According to MS0, ordered Rb₀.₅K₀.₅ClF (Cmcm) has an E_form of -1.89 eV per atom.
At the HSE06 level, GaAl2N3 (I4/mmm) (-2.4% biaxial strain in the (001) plane) shows a calculated direct band gap of 5.236 eV. Experiment gives GaAl2N3 (alloy, P63mc) a band gap of 4.87 eV (film, optical transmittance and reflectance).